Calculated properties

La2Mg4RuPd (Amm2, #38) was studied in DFT (r2SCAN), where its volume equals 24 Å³ per atom.
RbCa2NpBr8 (P2/m, #10) was studied in r²SCAN+U, where its volume equals 37 Å³ per atom.
CsCrPuO6 (Imma, #74) was studied in DFT (r2SCAN), where its volume equals 15 Å³ per atom.
Eu5O4(SeO3)2Br3 (C2/m, #12) was studied in DFT (r2SCAN), where its volume equals 18 Å³ per atom.
Nb5V (C2/m, #12) was studied in DFT (r2SCAN), where its volume equals 17 Å³ per atom.
Co2NiPd (P4/nmm, #129) was studied in DFT (r2SCAN), where its volume equals 12 Å³ per atom.
Within DFT (r2SCAN), BaAu2O4 (I4_1/a, #88) is found to have a volume of 15 Å³ per atom. In the lab, it shows a volume of 15.14 Å³/atom (diffraction).
ZnHSe (C2/m, #12) was studied in r²SCAN+rVV10, where its volume equals 20 Å³ per atom.
Within DFT (r2SCAN), Nb7Ru6B8 (P6/m) is found to have a volume of 12 Å³ per atom.
Within r²SCAN+U, Sr2VF6 (P2_1/c, #14) is found to have a volume of 15 Å³ per atom.
Within DFT (r2SCAN), Tl3(SeO4)F (P-43m, #215) is found to have a volume of 20 Å³ per atom.
Within r²SCAN+rVV10, Tl2Ca3F8 (C2/m, #12) is found to have a volume of 19 Å³ per atom.
Y10CoZn3 (P6_3/mmc, #194) was studied in DFT (r2SCAN), where its volume equals 26 Å³ per atom.
CaMg6In4 (P-6m2, #187) was studied in DFT (r2SCAN), where its volume equals 25 Å³ per atom.
Ba2NiRuO6 (P6_3/mmc, #194) was studied in r²SCAN+U, where its volume equals 13 Å³ per atom.
Within DFT (r2SCAN), Sr2IrGa3 (P63/mmc) is found to have a volume of 21 Å³ per atom.
ReOF2 (C2/m, #12) was studied in r²SCAN+rVV10, where its volume equals 14 Å³ per atom.
Within r²SCAN+rVV10, KSrPuBr6 (P-31c, #163) is found to have a volume of 38 Å³ per atom.
Within DFT (r2SCAN), FeGa2SeS3 (P1, #1) is found to have a volume of 22 Å³ per atom.
SrPd2Sn2 (P21/m) was studied in DFT (r2SCAN), where its volume equals 23 Å³ per atom.
Within r²SCAN+U, Cu2CoGaO4 (P-3m1, #164) is found to have a volume of 10 Å³ per atom.
TiPd6Zn5 (P2/m, #10) was studied in DFT (r2SCAN), where its volume equals 14 Å³ per atom.
Within DFT (r2SCAN), MoCr4Ir (F-43m) is found to have a volume of 13 Å³ per atom.
Within DFT (r2SCAN), Hf2MnNi9 (P4/mmm) is found to have a volume of 12 Å³ per atom.